Simulation summary

Calculations on rhombohedral SnGeBi₂Te₅ (space group R3m) with optB88-vdW yield a heat of formation of -0.2 eV per atom.

Calculations on cubic sodium oxide (space group Pn3̄m) with LDA yield a calculated Eg^dir of 0.654 eV.

Calculations on cubic chromium (space group Im3̄m) with PBEsol (remark: doubtful) yield an electronic density of states near the Fermi level (within about 0.2 eV) of 0.688 states/eV per atom, a ⟨vF⟩ of 5.322 10⁵ m/s, a VRH shear modulus G of 133.1 GPa, a VRH Young's modulus of 345.0 GPa, a C11 of 528.8 GPa and a C12 of 157.7 GPa. Measurements on it find a shear modulus of 115 GPa (bcc, polycrystal), a Young's modulus of 279 GPa (bcc), a C11 of 350 GPa (single crystal, 300 K) and a C12 of 67.8 GPa (single crystal, 300 K).

Calculations on tetragonal LiScHfZrO₆ (space group I4̄) with RPBE yield a cell volume per atom of 13 Å^3/atom.

Calculations on cubic silicon diselenide (space group Pa3̄) with r2SCAN+D3(BJ) yield a heat of formation of 0.0 eV per atom. Measurements on SiSe2 (phase not stated) find a formation enthalpy of -177.6 kJ/mol (single crystal, 298.15 K, fluorine combustion calorimetry).

With PBE+D3(BJ), we obtain for monoclinic HfSSe (space group P2/m) ([001] axis strained uniaxially by -0.5%) (remark: without LO-TO splitting) a highest optical phonon frequency at Γ of 311 cm⁻¹.

Calculations on KMgBiH6 (space group P3m1) with PBEsol yield a heat of formation of 0.1 eV per atom.

With RPBE, we obtain for tetragonal InNaO (space group P4/mmm) an electronic density of states near the Fermi level (within about 0.2 eV) of 0.227 states/eV per atom and a ⟨vF⟩ of 5.642 10⁵ m/s.

With LDA, we obtain for cubic strontium titanate (space group Pm3̄m) a calculated energy gap of 1.7 eV. In the lab, SrTiO3 (Pm-3m) shows a band gap of 3.2 eV (bulk).

Calculations on rutile SnO2 (space group P42/mnm) (+1% biaxial strain in the (001) plane) with PBE yield an out-of-plane strain normal to (001) of -0.657 %.

Calculations on TiO2 (space group P42/nmc) with PBE yield a cell volume per atom of 10 Å^3/atom. In experiments on TiO2 (P42/mnm), the volume is 10.38 Å³/atom (diffraction).

Calculations on tetragonal SrPI (space group I4mm) with revPBE+D3(BJ) yield an electronic density of states near the Fermi level (within about 0.2 eV) of 0.175 states/eV per atom and a ⟨vF⟩ of 2.439 10⁵ m/s.

Calculations on monoclinic CaZrCo₄Si₄ (space group C2/m) with LDA (remark: doubtful: the average over energy may be far from the value at the Fermi level itself, and can even change the other way) yield an electronic density of states near the Fermi level (within about 0.2 eV) of 0.556 states/eV per atom.

With PBE, we obtain for orthorhombic LaFe₁₀Ga₃C (space group Fmm2) a heat of formation of -0.2 eV per atom.

With r2SCAN, we obtain for rhombohedral Na₂Ni₃NbO₈ (space group R3̄m) a calculated gap between occupied and unoccupied bands at the sampled k-points (may overestimate the band gap, reported as 0 below 0.1 eV) of 0.00 eV.

With r2SCAN, we obtain for rhombohedral TiWZrC₂ (space group R3m) a heat of formation of -0.7 eV per atom.

With PET-OMat-S (machine-learned potential), we obtain for orthorhombic PdCoB₂ (space group Pmn2₁) a VRH shear modulus G of 81.45 GPa and a VRH Young's modulus of 219.3 GPa.

With rSCAN, we obtain for Li2NbSe2 (space group P-4m2) (+0.8% biaxial strain in the (001) plane) a calculated energy gap of 0.0 eV.

With PBE, we obtain for an ultrathin sheet of GeBi₂Te₄ (isotropic in-plane strain of +0.5%) a strain energy Es of 0.302 meV/atom and a mean in-plane stress (σxx + σyy)/2 (negative in compression) of 0.479 N/m.

Calculations on orthorhombic InGa₂PAs₂ (space group Imm2) with PBEsol yield a heat of formation of -0.3 eV per atom.

Calculations on rhombohedral MgTi (space group R3̄m) with PBEsol yield an electronic density of states near the Fermi level (within about 0.2 eV) of 0.799 states/eV per atom and a ⟨vF⟩ of 2.717 10⁵ m/s.

With LDA, we obtain for orthorhombic ScAl₂B₃N₆ (space group Amm2) (remark: doubtful) a conduction-band effective mass of 1.32 m_0.

Calculations on tetragonal KCuH₃ (space group I4/mcm) with PBE yield a cell volume per atom of 12 Å^3/atom.

Calculations on rhombohedral Ba₂InSbO₆ (space group R3̄) with PBE yield a calculated energy gap of 0.9 eV.

Calculations on trigonal In₆P₂NAs₃ (space group P31m) with GFN1-xTB (tight binding) yield a bulk modulus B0 of 59 GPa.

With PBE, we obtain for diamond cubic silicon (space group Fd3̄m) a VRH shear modulus G of 62.69 GPa, a VRH Young's modulus of 152.3 GPa, a C11 of 153.2 GPa, a C12 of 56.79 GPa and a C44 of 74.75 GPa. In experiments on it, the shear modulus is 64.1 GPa, the Young's modulus is 160 GPa (diamond), the C11 is 165.7 GPa (diamond cubic, single crystal, 300 K, picosecond acoustics phonon imaging), the C12 is 64 GPa (single crystal, 300 K) and the C44 is 79.5 GPa (cubic, single crystal, 298 K, picosecond acoustics).

With PET-MAD-S 1.6 (machine-learned potential), we obtain for TaWSi4 (space group Cmmm) (remark: without LO-TO splitting) a highest optical phonon frequency at Γ of 389 cm⁻¹.

With PW91, we obtain for hexagonal niobium phosphide (space group P6₃/mmc) an electronic density of states near the Fermi level (within about 0.2 eV) of 0.669 states/eV per atom and a ⟨vF⟩ of 3.539 10⁵ m/s.

Calculations on cubic potassium niobate with PBE yield a lowest zone-center optical phonon frequency (negative if imaginary) of -231.8 cm⁻¹.

Calculations on hexagonal manganese telluride (space group P6₃/mmc) (external pressure of 2 GPa) with PBEsol yield a cell volume per atom of 20 Å^3/atom. Experimentally, MnTe (P63/mmc) at ambient pressure has a volume of 25.08 Å³/atom (diffraction).

Calculations on orthorhombic CuGaSSe (space group Pmm2) with PET-OMAD-S+D3(BJ) (machine-learned potential) yield a lowest zone-center optical phonon frequency (negative if imaginary) of 63.99 cm⁻¹.

With PBEsol, we obtain for FeNi2Ge (space group P4/mmm) (+1% biaxial strain in the (001) plane) (remark: not the ground state) a cell volume per atom of 11 Å^3/atom.